Sr3Bi2 (P-3m1) was studied in HSE06 hybrid DFT, where its theoretical minimum direct band gap equals 0.623 eV. K₂CdSnS₄ (I-42m, no. 121) (at 4.5 GPa) was studied in HSE06 hybrid DFT, where its theoretical minimum direct band gap equals 3.413 eV. Zn₄S₂SeTe (R3m, no. 160) was studied in SCAN, where its theoretical minimum direct band gap equals 0.679 eV. Within HSE06 hybrid DFT, KSnAs (P3m1, no. 156) is found to have a theoretical minimum direct band gap of 0.938 eV, a hole effective mass (harmonic mean over directions) of 0.356 m₀, a G_VRH of 16.18 GPa, a polycrystalline Young's modulus (Hill) of 40.58 GPa, a C11 of 63.70 GPa and a C12 of 16.61 GPa. Within DFT (PBEsol), NaAcSbH (P-6m2) (+2% uniaxial strain along [0001]) is found to have a theoretical minimum direct band gap of 0.803 eV. MgZnS₂ (P3m1, no. 156) was studied in mBEEF, where its theoretical minimum direct band gap equals 3.273 eV. Au₂Al₂Se₃Te (C2, no. 5) (at 6 GPa) was studied in HSE06 hybrid DFT, where its theoretical minimum direct band gap equals 2.219 eV. Within LAK, GeZr₂S₃Se₃ (P3m1, no. 156) is found to have a theoretical minimum direct band gap of 1.276 eV. Within B1WC, Cd₂HgS₂Te (Imm2, no. 44) (+3% biaxial strain in the (010) plane, other dimensions held) is found to have a theoretical minimum direct band gap of 0.800 eV. Within r2SCAN meta-GGA, MgZnO₂ (R3m, no. 160) (+2.4% biaxial strain in the (10-10) plane) is found to have a theoretical minimum direct band gap of 2.056 eV. When MgZnO2 (alloy, P63mc) is measured, the band gap is 4.5 eV (film). Ru₃As₇P₅ (P1, no. 1) (+3% uniaxial strain along [010]) was studied in TASK, where its theoretical minimum direct band gap equals 1.376 eV. Mg₂LaTaSe₆ (R-3, no. 148) was studied in optB86b-vdW, where its theoretical minimum direct band gap equals 0.703 eV. InGa₂Al₂As₅ (I-4m2, no. 119) was studied in DFT (PBEsol), where its theoretical minimum direct band gap equals 0.597 eV. GaAlN₂ (Cm, no. 8) (+1.5% uniaxial strain along [100]) was studied in WC, where its theoretical minimum direct band gap equals 2.904 eV. Within HSE06 hybrid DFT, rhombohedral Ba₂BiTaO₆ (at 15 GPa) is found to have a theoretical minimum direct band gap of 3.298 eV. In the lab, Ba2BiTaO6 (R-3) shows a band gap of 3.2 eV (film, 40 nm, optical absorption). Within r2SCAN meta-GGA, In₃Al₄P₄As₃ (R3m, no. 160) (at 1 GPa) is found to have a theoretical minimum direct band gap of 1.484 eV.